When CdAlSbSe in No. 160 is calculated with DFT-PBEsol, the second-order elastic constant C13 is 32.32 GPa, the second-order elastic constant C33 is 95.75 GPa, the second-order elastic constant C44 is 18.76 GPa, the ν_H is 0.314, the aggregate compressional wave velocity V_P is 4.062 km/s and the isotropic aggregate V_S is 2.115 km/s. When lanthanum chromite (LaCrO₃) in No. 74 is calculated with MACE-MPA-0 (machine-learned potential), the bulk modulus B is 162 GPa. As measured, LaCrO3 (Pnma) has a bulk modulus of 188 GPa (high-pressure neutron powder diffraction at room temperature). We ran SevenNet-l3i5 (machine-learned potential) on CsKMoOF₅ in No. 44 (+1% isotropic strain within the (010) plane) and found that its energy difference ΔE with respect to the unstrained lattice is 0.121 meV atom⁻¹ and its average in-plane stress (tensile positive) is 0.089 GPa. We ran Stillinger-Weber (force field) on HgZn₂S₂Se in No. 156 (remark: without LO-TO splitting) and found that its top zone-centre optical mode is 452 cm⁻¹. When Mn₅B₆ in No. 65 (in the ferromagnetic phase) is calculated with r2SCAN+rVV10, the DOS near E_F (about ±0.4 eV) is 0.334 states/eV per atom, the DOS spin polarization near E_F is 12.55 % and the largest atomic spin magnetic moment is 2.534 μB. When C₂₈H₃₂HgO₉ in No. 5 is calculated with HSE06+D3, the Hg-site bond length averaged over the 12 nearest neighbours is 2.631 Å. We ran DFT-PBEsol on TiNb2WC4 in R3m and found that its bulk modulus B is 323 GPa. When SrCaNi₈Sn₄ in No. 97 is calculated with DFT-PBEsol, the formation energy is -0.4 eV/atom. When Cu2PtNiAl4 in Fmm2 is calculated with DFT-r2SCAN, the average volume per atom is 13 Å³ per atom. We ran LMBJ on KGaSiS₄ in No. 5 (remark: doubtful) and found that its hole effective mass (harmonic mean over directions) is 3.687 mₑ. When BaSrMg₄O₆ in No. 12 is calculated with DFT-PBEsol, the Mg-site bond length averaged over the 6 nearest neighbours is 2.206 Å. We ran HSE12s on Rh₅Pt in No. 189 and found that its calculated bandgap is 0.0 eV. When AuSn in No. 191 is calculated with DFT-PBEsol, the calculated bandgap is 0.0 eV. As measured, AuSn (B8_1, P63/mmc) has a band gap of 0 eV (a metal, no gap). We ran DFT-HSE06 on YCo₂B₂ in No. 139 and found that its DOS near E_F (about ±0.2 eV) is 0.239 states/eV per atom. We ran BLYP on Ti₂Mn₂Ir₂GaSi in No. 21 (120° spin-spiral state) (remark: doubtful: it includes the strain energy of another functional's geometry) and found that its relative total energy (ferromagnetic start = 0) is 12.60 meV per Mn atom. We ran HSE06+D3(BJ) on C4H20Cl6Ir2O6 in P-1 (-1.6% biaxial strain in the (001) plane) (remark: doubtful) and found that its hole effective mass (harmonic mean over directions) is 7.480 mₑ. When C₂H₆Cl₂SSe in No. 4 is calculated with HSE06+D3, the a-axis length is 6.392 Å, the b lattice parameter is 6.816 Å, the unit-cell parameter c is 8.035 Å, the density is 2.029 g/cc, the mean nearest-neighbour (NN) spacing is 1.462 Å and the cell angle beta (conventional cell) is 97.59 °. Experimentally, C2H6Cl2SSe (P21) has a = 6.338, b = 6.697, c = 7.977 Å (single crystal, 100 K, single-crystal X-ray diffraction, on the paper's own axes). We ran DFT-r2SCAN on Nb₄GaC₂ in No. 166 and found that its average volume per atom is 14 Å³ per atom. We ran DFT-HSE06 on molybdenum ditelluride (MoTe₂) in No. 187 (pressurized to 2 GPa) and found that its calculated bandgap is 1.1 eV. In experiments on MoTe2 (2H, P63/mmc) at ambient pressure, the band gap is 1.0 eV (bulk, indirect). When Na₂O₈IBr in No. 119 is calculated with DFT-PBEsol, the electron effective mass m* is 0.65 mₑ. We ran DFT-HSE06 on W₂MoSiC₄ in No. 156 (-2% isotropic strain within the (0001) plane) and found that its DOS near E_F (about ±0.4 eV) is 0.368 states/eV per atom. When PbSnMgTe₃ in No. 44 is calculated with DFT-r2SCAN, the average volume per atom is 31 Å³ per atom. When BaSrRhGe in No. 160 (-1% isotropic strain within the (0001) plane) is calculated with DFT-r2SCAN, the DOS near E_F (about ±0.2 eV) is 0.990 states/eV per atom, the energy difference ΔE with respect to the unstrained lattice is 2.172 meV atom⁻¹ and the average in-plane stress (tensile positive) is -0.913 GPa. We ran DFT-r2SCAN on Ti₄PtGa in No. 97 (+1.6% isotropic strain within the (110) plane) and found that its DOS near E_F (about ±0.2 eV) is 1.223 states/eV per atom, its energy difference ΔE with respect to the unstrained lattice is 2.484 meV atom⁻¹ and its average in-plane stress (tensile positive) is 1.624 GPa. We ran DFT-HSE06 on AgCuAl2S4 in I-42m (at 20 GPa) and found that its average volume per atom is 17 Å³ per atom. When NbCr4Al3 in P4/mmm is calculated with DFT-PBEsol, the total magnetic moment per atom is 1.1 μ_B/atom. We ran DFT-r2SCAN on Hg₂Sn₂AsSb₃ in No. 42 and found that its average volume per atom is 33 Å³ per atom. We ran DFT-r2SCAN on TiWCo5IrAl4 in Pmmm and found that its DOS near E_F (about ±0.4 eV) is 0.326 states/eV per atom, its DOS spin polarization near E_F is 52.16 % and its largest atomic spin magnetic moment is 1.177 μB. We ran DFT-PBEsol on Be₂Si₂P₃As in No. 5 and found that its average volume per atom is 17 Å³ per atom. When VPt₃Se₆Te₂ in No. 156 (uniaxial strain ∥ [112̄0]: -2%) is calculated with SCAN+rVV10, the DOS spin polarization near E_F is 37.98 % and the largest atomic spin magnetic moment is 1.850 μB. When RuCrCoGa in No. 216 is calculated with RPA@PBEsol (remark: doubtful: it includes the strain energy of another functional's geometry), the formation energy is -0.2 eV/atom. When MnPd₂Al₄ in No. 166 is calculated with DFT-r2SCAN (remark: doubtful), the average volume per atom is 15 Å³ per atom.